compound; symmetry; case; measured; method; remark; result
Ni2InSb; P4/mmm; -; -; GGA-PBEsol; doubtful; D(E) averaged from about 0.2 eV below to about 0.2 eV above EF 0.475 states/eV per atom
ZrCS; C2/m; +2% biaxial strain in the (001) plane; -; r²SCAN; -; D(E) averaged from about 0.2 eV below to about 0.2 eV above EF 0.205 states/eV per atom
Li4SnSiAs4; Amm2; on the lattice of Li4SnSiP4; -; LAK; -; D(E) averaged from about 0.2 eV below to about 0.2 eV above EF 0.173 states/eV per atom
ε-tungsten hemicarbide; -; -2.25% biaxial strain in the (0001) plane, other dimensions held; -; WC; -; D(E) averaged from about 0.2 eV below to about 0.2 eV above EF 0.563 states/eV per atom
HfZrNi2Si4; Pm; -1.5% biaxial strain in the (001) plane; -; GGA-PBE; -; D(E) averaged from about 0.2 eV below to about 0.2 eV above EF 0.253 states/eV per atom
Co2HfSi2; I4/mmm; +2.4% biaxial strain in the (001) plane; -; PW91; -; D(E) averaged from about 0.2 eV below to about 0.2 eV above EF 0.631 states/eV per atom
CaF2-type PtGa2; -; -; -; MS2; -; "D(E) averaged from about 0.2 eV below to about 0.2 eV above EF 0.368 states/eV per atom; mean magnitude of the group velocity on the Fermi surface 10.86 10⁵ m/s"
In2NP; P3m1; -; -; revTPSS; -; D(E) averaged from about 0.2 eV below to about 0.2 eV above EF 0.118 states/eV per atom
LuFe2; Fd-3m; -; ordered moment = 1.67 μB (for Fe, polarized neutron scattering); GGA-PBE; -; "D(E) averaged from about 0.2 eV below to about 0.2 eV above EF 0.864 states/eV per atom; spin polarization around the Fermi energy 20.30 %; largest on-site spin moment 1.702 Bohr magnetons"
Mn2NiCu; R3m; -; -; SCAN; -; "D(E) averaged from about 0.2 eV below to about 0.2 eV above EF 1.172 states/eV per atom; mean magnitude of the group velocity on the Fermi surface 2.478 10⁵ m/s"
Ta2VCN2; Amm2; -; -; GGA-PBE; -; D(E) averaged from about 0.2 eV below to about 0.2 eV above EF 0.212 states/eV per atom
LiPdGa2; Fm-3m; +2.4% biaxial strain in the (001) plane; -; GGA-PBEsol; -; "D(E) averaged from about 0.2 eV below to about 0.2 eV above EF 0.240 states/eV per atom; mean magnitude of the group velocity on the Fermi surface 10.17 10⁵ m/s; E_strained − E_unstrained 4.275 meV/atom; ⟨σ∥⟩ (tension positive) 1.916 GPa"